Crystal  Symmetry  System  Theory  Result  measured
monoclinic Al2O9Y4  -  neutral V_O center  HSE06  change of the net moment by a vacancy 0.00 μB  -
monoclinic Dy2O3  -  Si_i center  the study of a defect (r2SCAN, against HSE06's band edges)  defect's formation energy in mid-gap, under the growth that favours it -0.03 eV; interstitial's formation energy in mid-gap, from its element -0.03 eV  -
AsTbTe  Pnma  -  r²SCAN  density 7.80 g/cm³; energy above competing phases 36 meV/atom; states at Fermi level 0.17 per eV per atom  -
B-Nb2O5  -  -  r²SCAN  volume 12.1 Å³/atom  volume = 11.91 Å³/atom (diffraction)
MgZr3N  Cmcm  -  r²SCAN  magnetic moment 0.00 μB/atom  -
greenockite (CdS)  -  -  r2SCAN+rVV10  formation energy -0.79 eV/atom  formation enthalpy = -144.3 kJ/mol, or -0.7478 eV/atom (wurtzite, 298 K)
IrSSb  Pca21  -  HSE06  calculated least direct gap 2.31 eV  -
Ta2V3Si  P63/mmc  -  revTPSS  magnetic moment 0.00 μB/atom  -
NbO6Ti2  Cmmm  -  r²SCAN  density 4.80 g/cm³; energy above competing phases 12 meV/atom; cohesive energy 6.79 eV/atom; states at Fermi level 0.27 per eV per atom  -
InSiS3  R-3  -  r2SCAN, without spin-orbit coupling, over all directions  electron effective mass 0.28 m_e  -
As8Ga31MnSb24  Cm  -  r2SCAN+rVV10  volume 26.9 Å³/atom  -
AlLa2Te  Cmcm  -  r²SCAN  density 5.53 g/cm³; energy above competing phases 26 meV/atom; cohesive energy 4.56 eV/atom; states at Fermi level 0.54 per eV per atom  -
2H-AuAlO2  P63/mmc  (10-10) surface  r2SCAN+rVV10  semilocal electron affinity 4.19 eV; semilocal ionisation energy 5.17 eV  -
Ca2O4Ti  Pbam  (001)-oriented surface  r²SCAN  surface energy 1.05 J/m2  -
sinoite (N2OSi2)  -  -  derived from HSE06, and from the study of self-trapping (r2SCAN, with the carrier's self-interaction removed), with any spin-orbit correction  calculated band gap, with any spin-orbit shift, less the depth of the self-trapped electron's level 3.35 eV  -
Cd9Mg2Sr  I41/amd  pair: Cd Mg  a learned potential  cost of the cheapest exchange of two atoms by a learned potential, in cells that it relaxed and DFT didn't -0.01 eV; height of the lowest other order in the smallest cells, or in any if it lies clearly below the crystal, by a learned potential, in cells that it relaxed and DFT didn't -5 meV per atom  -